Computed values

[PBEsol] Co₄GaGe₃ [#146], Al(Co) defect (next to 6 Co, 1 Ga and 6 Ge), substituted fraction x = 1/16: unit-cell parameter a = 6.463 Å, lattice parameter c = 8.037 Å, ⟨d⟩ from the doped site to its 13 NNs = 2.653 Å, atomic volume change ΔΩ/Ω_0 = 1.571 %
[r2SCAN] A15 Mo₃Si, Rh(Si) defect, substituted fraction x = 1/8: unit-cell parameter a = 4.894 Å, ⟨d⟩ from the doped site to its 12 NNs = 2.759 Å, atomic volume change ΔΩ/Ω_0 = 0.575 %
[r2SCAN] W₂S₃Te, Ta(W) defect (next to 5 S and 1 Te) in a sheet, substituted fraction x = 1/12: unit-cell parameter a = 3.292 Å, b-axis length = 5.670 Å, distance between the outermost atomic planes = 3.500 Å, ⟨d⟩ from the doped site to its 6 NNs = 2.511 Å, relative change in area per atom = 1.334 %
[r2SCAN] rock-salt InN [Fm-3m], F substituting for N, 12.5% F: unit-cell parameter a = 4.753 Å, ⟨d⟩ from the doped site to its 6 NNs = 2.458 Å, atomic volume change ΔΩ/Ω_0 = 5.960 %
[r2SCAN] YPdSn [#189], Zr(Y) defect, 11.1% Zr doping: unit-cell parameter a = 7.477 Å, lattice parameter c = 3.988 Å, ⟨d⟩ from the doped site to its 11 NNs = 3.099 Å, atomic volume change ΔΩ/Ω_0 = -1.089 %
[r2SCAN] MnFe₉CoPt [#99]: unit-cell parameter a = 4.084 Å, lattice parameter c = 8.807 Å
[r2SCAN] gamma-Ba₄Ta₂O₉ [#176], Re(Ta) defect, substituted fraction x = 1/4: unit-cell parameter a = 6.073 Å, lattice parameter c = 16.50 Å, ⟨d⟩ from the doped site to its 3 NNs = 1.886 Å, atomic volume change ΔΩ/Ω_0 = -0.863 %
[r2SCAN] MgZn7O8 [C2/m]: unit-cell parameter a = 9.988 Å, b-axis length = 3.014 Å, lattice parameter c = 10.43 Å
[PBEsol] BaNi₄O₈ [#166]: unit-cell parameter a = 5.659 Å, lattice parameter c = 18.55 Å
[r2SCAN] HfSn₂PtS₈ [#12], In(Sn) defect, substituted fraction x = 1/4: unit-cell parameter a = 12.50 Å, b-axis length = 7.454 Å, lattice parameter c = 7.036 Å, ⟨d⟩ from the doped site to its 6 NNs = 2.621 Å, atomic volume change ΔΩ/Ω_0 = 0.347 %
[r2SCAN] MoW₂O₈ [#38]: unit-cell parameter a = 3.779 Å, b-axis length = 6.523 Å, lattice parameter c = 10.17 Å
[r2SCAN] paramontroseite VO₂ [#62]: unit-cell parameter a = 9.288 Å, b-axis length = 2.835 Å, lattice parameter c = 4.808 Å; vs experimental value: a = 9.39, b = 2.93, c = 4.89 Å (diffraction, on the paper's own axes)